DFT results

HfMoN$_2$ in Imm2, -0.5% uniaxial strain along [100] by DFT-PBE → density of states N(E) averaged over approximately E$_F$ ± 0.2 eV 0.366 states/eV per atom, E$_{strain}$ 0.401 meV/atom, σ (uniaxial, tension positive) -2.015 GPa
rock salt titanium nitride, -1.5% biaxial strain in the (001) plane by DFT-PBE → cell volume per atom 9.4 Å³/atom [measured: unstrained TiN (Fm-3m): volume = 9.51 Å³/atom (diffraction)]
Ge$_2$SbAlTe$_5$ in P3m1, -1% biaxial strain in the (0001) plane by rev-vdW-DF2 → E$_{strain}$ 1.545 meV/atom, average in-plane stress (tensile positive) -0.879 GPa
zinc silicon nitride in R3m, -0.8% biaxial strain in the (0001) plane by DFT-PBEsol → cell volume per atom 10.3 Å³/atom
Na$_6$LiAuS$_4$ in C2/m by PBE0 → calculated min. direct gap 4.651 eV
Co$_3$NiSi$_8$ in Pmmm by DFT-PBEsol → ΔE$_f$ -0.58 eV/atom
WMoIrAg in Pmm2 by DFT-PBEsol → cell volume per atom 15.1 Å³/atom
yttrium tantalate in Cmmm, at 7.5 GPa by DFT-PBE → calculated min. direct gap 2.774 eV [measured: YTaO4 (C2/c) at ambient pressure: band gap = 5.0 eV (transmittance)]